C4H7N5O2 (P21/c): calculated and measured properties

Volume: calculated: r²SCAN+rVV10 8.76 Å³/atom | expt.: 9.25 Å³/atom (153 K, diffraction)